GGA-PBEsol run on Ru3CoSc4C8 (I-42m, tetragonal) finished: atomic volume = 11.0 Å³/atom
AM05 run on CoCdCsH6 (P312, trigonal), at 9 gigapascals finished: atomic volume = 11.2 Å³/atom
GGA-PBEsol run on pyrochlore Sn2La2O7, under uniaxial strain of -3% in the [001] direction, other dimensions fixed finished: hole effective mass (harmonic mean over directions) = 0.979 m₀, strain energy Es = 10.87 meV per atom, stress along the uniaxial loading direction (positive for tension) = -8.468 GPa
r²SCAN run on GaLa3 (P4/mmm, tetragonal) finished: incompressibility = 28 GPa
GGA-PBEsol run on CrIr2Ge (Fm-3m) finished: formation energy = -0.01 eV/atom
EV93 run on LiLuNiPb (F-43m) (remark: doubtful) finished: relative permittivity εr (electronic contribution, averaged over directions) = 26.72, mean long-wavelength refractive index = 5.170
GGA-PBEsol run on GaInAu2Se2Te2 (C2, monoclinic) finished: formation energy = -0.22 eV/atom
SCAN+rVV10 run on ScTe (P63/mmc, hexagonal), (10-10) in-plane biaxial strain of +1.5%, no out-of-plane cell relaxation finished: calculated band gap = 0.00 eV
GGA-PBEsol run on PtCrF6 (P-31c, trigonal), in the CoPtF6 lattice finished: largest local magnetic moment (spin contribution) = 2.448 μB
HSE run on CdPdCs2Br6 (I4/mmm, tetragonal) finished: volumetric mass density = 4.500 g cm⁻³, avg. NN distance rNN = 2.762 angstrom, lattice parameter along the a axis = 7.756 angstrom, ⟨dNN⟩ (Cd site, 2-fold coordination) = 2.512 angstrom
HSE run on MoY2Sr3O9 (P-3m1, trigonal), in the Ba3Y2MoO9 lattice finished: calculated band gap = 3.21 eV
WC run on L12 Mn3Ge (Pm-3m), -0.8% biaxial strain in the (111) plane finished: magnetization M = 1.72 μ_B/atom [lab value: unstrained Mn3Ge (D0_22, I4/mmm): saturation moment per atom = 0.23 μB (298 K, composition Mn3.4Ge)]
BLYP run on Y2ScGaN4 (I-4m2) finished: calculated Eg^dir = 0.791 eV
WC run on Al6Cu3Pt (P3m1, trigonal) finished: D(E) averaged from about 0.2 eV below to about 0.2 eV above EF = 0.286 states/eV per atom
r²SCAN run on Ba5P4 (Cmce, orthorhombic) finished: lattice parameter along the a axis = 16.62 angstrom, unit-cell parameter b = 8.390 angstrom, lattice constant c = 8.476 angstrom, volumetric mass density = 4.556 g cm⁻³, avg. NN distance rNN = 3.018 angstrom [lab value: a = 16.521, b = 8.342, c = 8.422 Å (on the paper's own axes)]
LDA run on Sc2KRbS4 (P-6m2, hexagonal) finished: atomic volume = 22.1 Å³/atom